PBEsol gives Mo6NbTa5 (space group Immm, no. 71) a volume of 16.3 Å³ per atom.
SevenNet-l3i5 (machine-learned potential) gives Ni7W (space group Fm-3m, no. 225) a volume of 11.2 Å³ per atom.
In the lab, BInO3 (R-3c) shows a volume of 10.36 Å³/atom (296 K, diffraction). MACE-MPA-0 (machine-learned potential) gives calcite-type BInO3 a volume of 10.9 Å³ per atom.
r2SCAN gives Hf3In (space group P63/mmc, no. 194) a volume of 21.6 Å³ per atom.
r2SCAN gives ordered GaSbSe1.5Te1.5 (space group Imm2, no. 44) a volume of 26.6 Å³ per atom.
PBEsol predicts that LuNaTe2 (space group P3m1, no. 156) (P3m1 atomic arrangement with 25% mixed pairs) has a volume of 29.2 Å³ per atom.
MACE-MPA-0+D3(BJ) (machine-learned potential) predicts that ordered In0.25Al0.75P0.25As0.75 (space group Pmm2, no. 25) (uniaxial strain ∥ [001]: -0.8%) has a volume of 23.3 Å³ per atom.
PET-OMat-S (machine-learned potential) predicts that CeSc2In3 (space group P4/mmm) has a volume of 24.1 Å³ per atom.
PET-MAD-S 1.6 (machine-learned potential) gives Rh7Al (space group Fm-3m) (-2.25% biaxial strain in the (001) plane) a volume of 13.3 Å³ per atom.
Experiment gives C16H11BrO (P21/c) at ambient pressure a volume of 10.64 Å³/atom (153 K, diffraction). r2SCAN+D3(BJ) predicts that C16H11BrO (space group P21/c) (at 1 GPa) has a volume of 9.6 Å³ per atom.
Experiment gives CW (P-6m2) a volume of 10.38 Å³/atom (diffraction). r2SCAN gives CW (space group P213, no. 198) a volume of 10.6 Å³ per atom.
HSE12s gives C4HfNb2W (space group R3m, no. 160) a volume of 11.1 Å³ per atom.
MACE-MPA-0 (machine-learned potential) gives HfSe6Ti2 (space group C2/m, no. 12) (biaxial ε_∥ = -2.4%, (001) plane) a volume of 23.8 Å³ per atom.
MACE-MPA-0 (machine-learned potential) predicts that Co3Ni2PdPt2 (space group Pmmm, no. 47) (uniaxial strain ∥ [001]: +2.4%) has a volume of 13.0 Å³ per atom.
PBEsol gives ordered Sr0.5Ca0.5Cu2O3 (space group Pmm2, no. 25) a volume of 12.5 Å³ per atom.
LDA predicts that AsIn3PSb (space group Pm, no. 6) (biaxial ε_∥ = +1%, (001) plane) has a volume of 29.1 Å³ per atom.